Simulation summary

Tl4O3, free-standing 2D crystal, +1% equibiaxial in-plane strain by LDA -> ionization energy 4.92 eV
delta1-molybdenum mononitride by PBEsol -> cell length a 2.842 Å, unit-cell edge length c 2.823 Å, theoretical density 9.244 g/cm³, mean NN distance 2.165 Å [observed: a = 2.87, c = 2.81 Å (Bh); MoN (hexagonal): density = 9.18 g/cm³ (theoretical density)]
In4GaAlP6 (space group Cm), -1.5% uniaxial strain along [100] by PBE -> harmonic mean of the directional hole effective masses 0.161 m₀, elastic strain energy 1.151 meV/atom, σ (uniaxial, tension positive) -1.000 GPa
ordered GeS0.125Se0.375Te0.5 (space group Pm, #6), ε_[010] = +2.4%, uniaxial by HSE06@PBE -> calculated direct gap E_g,dir 0.766 eV
tetragonal tungsten silicide (space group I4/mmm, #139), (001) plane strained biaxially by -1.2% by LDA -> atomic volume 12.9 A^3/atom [observed: unstrained WSi2 (I4/mmm): volume = 13.48 Å³/atom (diffraction)]
KAlTe2 (space group P3m1), on the lattice of AgAlTe2 by BLYP (remark: doubtful) -> DOS near E_F (about ±0.2 eV) 0.279 states/eV per atom
B2 TiZn (space group Pm-3m) by revPBE -> atomic volume 15.8 A^3/atom
Zr3CN2 (space group P-3m1), +1.5% uniaxial strain along [1-100] by PBEsol -> DOS near E_F (about ±0.2 eV) 0.297 states/eV per atom, elastic strain energy 3.223 meV/atom, σ (uniaxial, tension positive) 5.853 GPa
AgLaTa2O7 (space group P4/mmm, #123) by SevenNet-l3i5 (machine-learned potential) -> elastic stiffness coefficient c11 251.1 GPa, elastic stiffness coefficient c12 7.57 GPa, elastic stiffness coefficient c13 54.96 GPa, elastic stiffness coefficient c33 127.6 GPa, elastic stiffness coefficient c44 -354.0 GPa
2H-gallium monoarsenide, (0001) plane strained biaxially by -2.4% by PET-OMat-S+D3(BJ) (machine-learned potential) -> atomic volume 22.1 A^3/atom [observed: unstrained GaAs (F-43m): volume = 22.59 Å³/atom (diffraction)]
Fe3RhN (space group Pm-3m) by LDA -> cell length a 3.702 Å, theoretical density 9.313 g/cm³, mean NN distance 2.004 Å
K3NbO8 (space group I-42m, #121) by PBEsol -> formation energy -1.66 eV atom⁻¹
FeCo3PtNi3 (space group P4mm) by PET-OMat-S (machine-learned potential) (remark: without LO-TO splitting) -> ω_max(Γ) 255 cm-1
MoCrSb4 (space group P2, #3), (010) plane strained biaxially by -1% by PBE -> DOS near E_F (about ±0.4 eV) 0.632 states/eV per atom, maximum local spin moment 2.701 μ_B, elastic strain energy 2.613 meV/atom, average in-plane stress (σ_xx + σ_yy)/2 (tensile > 0) -1.845 GPa
ordered Hf0.4Zr0.6O2 (space group I4/mmm, #139), (001) plane strained biaxially by +1.5% by PBE -> harmonic mean of the directional hole effective masses 0.711 m₀, elastic strain energy 8.576 meV/atom, average in-plane stress (σ_xx + σ_yy)/2 (tensile > 0) 8.507 GPa
ordered Mg0.5Zn0.5O (space group P-6m2, #187), ε_[0001] = +0.8%, uniaxial by PBEsol -> ε(0) 12.8